r2SCAN meta-GGA gives half-Heusler copper manganese antimonide a bulk modulus B_0 of 84 GPa. Measurements on it find a bulk modulus of 58.2 GPa (powder, synchrotron XRD in a diamond anvil cell). r2SCAN meta-GGA predicts that IrY6Se5 [No. 12] has a bulk modulus B_0 of 64 GPa. r2SCAN meta-GGA gives CoMnB [No. 51] a bulk modulus B_0 of 236 GPa. r2SCAN meta-GGA predicts that Pd20Sb7 [R-3] has a bulk modulus B_0 of 153 GPa. r2SCAN meta-GGA predicts that Ba2CaCu2HgO6 [P4/mmm] has a bulk modulus B_0 of 88 GPa. When Ba2CaCu2HgO6 (Hg-1212, P4/mmm) is measured, the bulk modulus is 84 GPa (optimally doped). r2SCAN meta-GGA predicts that VK3O2S2 [No. 14] has a bulk modulus B_0 of 22 GPa. r2SCAN meta-GGA predicts that Zn4Pt4Pd5 [No. 87] has a bulk modulus B_0 of 189 GPa. r2SCAN meta-GGA gives CaCu5-type GdFe5 [P6/mmm] a bulk modulus B_0 of 117 GPa. r2SCAN meta-GGA gives Ca2AgAu3Sn4 [P-4m2] a bulk modulus B_0 of 70 GPa. r2SCAN meta-GGA predicts that HgSrAs2O7 [No. 2] has a bulk modulus B_0 of 71 GPa. r2SCAN meta-GGA predicts that CuRhYGe2 [No. 119] has a bulk modulus B_0 of 126 GPa. r2SCAN meta-GGA gives Y4NiRh3 [Pmmm] a bulk modulus B_0 of 108 GPa.